DFT results

| formula | space group | method | theoretical energy band gap [eV] | expt. |
|---|---|---|---|---|
| La3Se2S | I4/mmm | r2SCAN+rVV10 | 0.00 | - |
| ScTiS | P4/nmm | DFT-HSE06 | 0.00 | - |
| Tl3ScF6 | Fm-3m | GW (G0W0 from r2SCAN) | 5.46 | - |
| C2H6CoO6 | P21/c | DFT-HSE06 | 4.71 | - |
| Sr3BiMnO6 | P21/c | DFT-HSE06 | 2.88 | - |
| 2H-BaCoO3 | - | r2SCAN+U | 1.35 | - |
| rock-salt ScAs | Fm-3m | DFT-HSE06 | 0.00 | band gap 0 eV (metallic, no gap) |
| FeInNpO6 | P42nm | DFT-HSE06 | 2.88 | - |